Simulation summary

## LaIrAl2 (R3m, No. 160)
MACE-MPA-0 (machine-learned potential) results
average volume per atom: 21.9 Å^3/atom

## gamma-CuI(110) surface (F-43m, No. 216), 8.4 Å film
r2SCAN results
conduction band minimum below the vacuum level: 2.69 eV
measured: CuI (F-43m): electron affinity 3 eV

## TbRu3B2 (P6/mmm, No. 191), oxygen-for-boron substitution (O_B), 8.33% O
PBEsol+DMFT results
maximum long-time d-shell magnetic moment in the paramagnetic phase: 0.135 μB
largest instantaneous d-shell magnetic moment: 1.526 μB

## MnAlSi (Pnma, No. 62)
SCAN+rVV10 results
directionally averaged hole effective mass (harmonic mean): 1.207 m₀

## PtSn2 (P21/c)
PBEsol results
average volume per atom: 22.8 Å^3/atom
measured: PtSn2 (Fm-3m): volume 22.19 Å³/atom (diffraction)

## SrZn2P2 (I4/mmm), (100) surface, 11.7 Å film
r2SCAN results
surface energy γ: 0.93 J m⁻²

## AuI (C2/m), sheet, 4 layers
sX-LDA results
calculated Eg: 2.28 eV

## Sn3Pt2S10 (C2/m, No. 12), chlorine-for-sulfur substitution (Cl_S) (site 1 of 5), 1 in 30
MACE-MPA-0+D3(BJ) (machine-learned potential) results
ΔE_sub: -0.56 eV

## B2 RuSi
LAK results
electronic DOS in a window of about ±0.4 eV centered on the Fermi energy: 0.127 states/eV per atom

## SrMg2AsP (Cmmm, No. 65)
HSE06 results
a: 5.932 Å
unit cell dimension b: 13.32 Å
lattice parameter c: 5.935 Å
mass density: 3.430 g/cm³
mean nearest-neighbor separation: 2.763 Å
Sr–neighbour distance averaged over the 8 closest atoms: 3.456 Å

## Ti2Mo2N3(100) surface (I4/mmm, No. 139), 8.4 Å film
vdW-DF3-opt1 results
vacuum work function: 3.66 eV

## B1 InAs, silicon-for-indium substitution (Si_In), 12.5% Si
MS-B86bl results
remark: doubtful: the k-mesh, or the interpolation on it, may be too coarse
electronic DOS in a window of about ±0.4 eV centered on the Fermi energy: 0.443 states/eV per atom